Calculated properties

MoTiS2Se2 in P-6m2 by optB88-vdW (remark: doubtful: it includes the strain energy of another functional's geometry) => E_form -1.05 eV per atom
CsNa2AsO4 in I-42m by HSE06 => E_form -1.75 eV per atom
ZrSn3Se8 in P-3m1, no. 164, [11-20], [0001] shear strain component = +3.38% by PBEsol0 => calculated lowest direct bandgap 1.588 eV
HgMg2S3 in P3m1 by HSE06 => volume per atom 23.8 A^3/atom
CoPd4Ni2Cu in P4mm, +1% biaxial strain in the (001) plane by HSE06 (remark: doubtful: it relaxed to a cell whose proportions differ from the given one's by over 8%) => calculated energy gap 0.00 eV
CaIr2In9 in P6/mmm, no. 191, lattice fixed to that of BaIr2In9 by r2SCAN => calculated energy gap 0.00 eV
VWGe4 in C2/m, -2.4% biaxial strain in the (100) plane by r2SCAN => longest V bond length in the first coordination shell 2.814 Å, perpendicular strain ε⊥ along the (100) normal 1.262 %
Co2PtSnGe in Amm2, no. 38, external pressure of 6 GPa by r2SCAN => density of states within about 0.4 eV of the Fermi energy 0.677 states/eV per atom, largest on-site spin moment 1.544 μ_B
Sc4IrCu2Zn in R-3m by PET-OMAD-S (machine-learned potential) => volume per atom 16.8 A^3/atom
CuNCO in P21/m, +1.5% biaxial strain in the (001) plane by HSE06+D3 (remark: doubtful) => reciprocal of the direction-averaged inverse hole effective mass 1.730 m_0
Sc4S3 in Cmmm, no. 65, [010], [100] shear strain component = +3.38% by r2SCAN => nearest-neighbor distance averaged over all atoms 2.552 Å, smallest first-neighbour distance of scandium 2.551 Å, longest Sc bond length in the first coordination shell 2.575 Å
C16H6S6 in C2/c, no. 15, external pressure of 1.5 GPa by r2SCAN+D3(BJ)-ATM => volume per atom 11.7 A^3/atom; vs expt.: C16H6S6 (C2/c) at ambient pressure: volume = 12.73 Å³/atom (160 K, diffraction)
Mg8SeTe7 in Pmm2, no. 25, +4.5% uniaxial strain parallel to [010] by HSE06 => calculated energy gap 2.91 eV
MgNb2B6 in P6/mmm by r2SCAN => E_form -0.63 eV per atom
orthorhombic MnCoSi in Pnma, +2% uniaxial strain along [010], other dimensions held by TM => density of states within about 0.4 eV of the Fermi energy 0.471 states/eV per atom, spin polarization near EF -28.73 %, largest on-site spin moment 3.161 μ_B; vs expt.: unstrained MnCoSi (TiNiSi type, Pnma): ordered moment = 3 μB (for Mn, approximate)
gamma-dinickel orthosilicate by PBEsol => conduction-band effective mass 0.96 m_0
Ta4Mo3 in P6/mmm, no. 191 by PBEsol => density of states within about 0.2 eV of the Fermi energy 0.916 states/eV per atom, Voigt–Reuss–Hill shear modulus 62.56 GPa, VRH-averaged elastic modulus E 172.2 GPa, second-order elastic constant C11 342.9 GPa, second-order elastic constant C12 214.8 GPa, second-order elastic constant C13 148.5 GPa
MgZn4Se4Te in Imm2, -3.6% biaxial strain in the (001) plane by HSE06 => calculated lowest direct bandgap 2.149 eV
AgCdGaTe2Se in Cc, no. 9, ε_biax = -1.5% in the (100) plane by PBEsol0 => calculated energy gap 1.56 eV
Ba3NiO4 in R-3c, +1% biaxial strain in the (0001) plane by HLE16 => magnetic moment per atom 0.25 Bohr magnetons per atom
strontium nitride iodide in R-3m, no. 166 by HSE06 => second-order elastic constant C33 83.38 GPa, second-order elastic constant C44 23.76 GPa, ν (Hill average) 0.250, polycrystalline P-wave velocity 4.075 km s⁻¹, vt (polycrystal) 2.353 km s⁻¹, ΘD (elastic) 259.5 K
Sc2TaC2 in C2/c, no. 15 by LDA => density of states within about 0.2 eV of the Fermi energy 0.447 states/eV per atom
Zr4RuCo in I422 by MVS => density of states within about 0.2 eV of the Fermi energy 0.852 states/eV per atom
FrLiHgSe2 in I-4m2 by PBEsol (remark: doubtful) => static dielectric constant ε0 14.2
KZn4P3 in R-3m, no. 166 by PBEsol+D3(BJ) => bulk modulus K 65 GPa
HfTiSnS6 in R-3, R-3 order with 100% unlike pairs by M11 => calculated energy gap 6.44 eV
MgSnB4 in P6/mmm, no. 191 by r2SCAN => E_form 0.26 eV per atom
2H-TaTe2 in P63/mmc by PBEsol+SOC => density of states within about 0.2 eV of the Fermi energy 0.854 states/eV per atom
Y3MoO6 in R-3, no. 148, ε_biax = +3% in the (10-10) plane by r2SCAN (remark: doubtful: a missing or small moment may come from starting with too little spin, or none) => E_strain 2.693 meV/atom, avg. in-plane stress (+ = tension) 2.488 GPa
PbTe in P63/mmc, +2% uniaxial strain along [0001] by MACE-MPA-0 (machine-learned potential) => volume per atom 36.0 A^3/atom; vs expt.: unstrained PbTe (Fm-3m): volume = 29.18 Å³/atom (diffraction)
V5CoSi2 in P-4m2 by HSE06 => calculated energy gap 0.00 eV
W3Ag2Ni in P4/mmm, no. 123 by PBEsol => min. optical phonon freq. at Γ (imag. as negative) 62.84 cm⁻¹